DFT results

TiTa₂Ge₂ in #127 / PBEsol+DMFT / calculated band gap: 0.00 eV
Al₃B₂P₅ in #119, on the lattice of Al3B2As5 / HSE06 / calculated band gap: 1.65 eV
wurtzite BeO in #186, +1.8% shear strain between [11-20] and [1-100] / LDA / calculated band gap: 7.64 eV [experiment: unstrained BeO (wurtzite, P63mc): band gap = 10.6 eV]
RbKOsO₂F₄ in #8, at 8 GPa / LDA / calculated band gap: 1.17 eV
CdGa₂SiAs₄ in #121 / HSE06 / calculated band gap: 1.18 eV
Mn₄Co₃Pd in #123 / HSE06 / calculated band gap: 0.00 eV
CuFeBr₂I₂ in #1, +2% biaxial strain in the (010) plane, other dimensions held / SCAN0 (remark: doubtful: the step to a band edge, which was taken from another method's bands, may not hold here) / calculated band gap: 2.90 eV
Pb₂Sc₂O₅ in #123 / HSE06 / calculated band gap: 1.75 eV
MnS2 in P63mc, -3.6% biaxial strain in the (0001) plane, other dimensions held / PBEsol+DMFT / calculated band gap: 0.00 eV [experiment: unstrained MnS2 (Pa-3): band gap = 2.0 eV (approximate value quoted from Zhou et al.)]
Ti3Te2Se in R32 / HSE06 / calculated band gap: 0.00 eV
ScNi₃Ga₂ in #194 / r²SCAN / calculated band gap: 0.00 eV
Y2Ni3ZnGe4 in P-4m2, at 12 GPa / PBEsol / calculated band gap: 0.00 eV
Ti2O in P42/mnm, on the lattice of Zr2O / HISS / calculated band gap: 0.00 eV
CrMoRu₆ in #187 / r²SCAN / calculated band gap: 0.00 eV
C₇H₉NO₂S in #1 / optB86b-vdW / calculated band gap: 4.02 eV
CsRb₃Pt₂Sb₄ in #38 / HSE06 / calculated band gap: 1.19 eV
Ga₆AlBN₄As₄ in #1 / B3LYP / calculated band gap: 0.53 eV
Sc₆SnTe₄S in #12 / HSE06 / calculated band gap: 0.00 eV
hexagonal Ni₃N, +3% biaxial strain in the (10-10) plane, other dimensions held / HSE06 / calculated band gap: 0.00 eV
VZnGa₂ in #119, +2.4% uniaxial strain along [001], other dimensions held / HSE06 / calculated band gap: 0.00 eV
TiCu₂Al in #194, -1.5% biaxial strain in the (0001) plane / revTPSS / calculated band gap: 0.00 eV
TiNb₅NiPt in #25, -1.5% biaxial strain in the (100) plane / HISS+SOC / calculated band gap: 0.00 eV
Mg₂TaN₃ in #15, -0.75% uniaxial strain along [010] / DD-RSH-CAM / calculated band gap: 3.06 eV
Ba2InP2 in Cmc21, +0.5% biaxial strain in the (001) plane / LDA / calculated band gap: 0.00 eV
CoRuCu10 in Cm, Imm2 order / HSE06 / calculated band gap: 0.00 eV
Co₂Ga₃ in #164, +2% uniaxial strain along [0001] / PBEsol / calculated band gap: 0.00 eV
Ga2Al2NP3 in P3m1, +3% uniaxial strain along [0001], other dimensions held / HSE06 / calculated band gap: 0.66 eV
PbHgS₂ in #156 / rev-vdW-DF2 / calculated band gap: 0.63 eV
BaSrNi₂Sn₂ in #8 / PBEsol / calculated band gap: 0.00 eV
SrBeSi in Pnma / HSEsol / calculated band gap: 0.00 eV
Mn₇CuN₂ in #123 / PBEsol+DMFT / calculated band gap: 0.00 eV
NbCrPt₆ in #123 / PBEsol / calculated band gap: 0.00 eV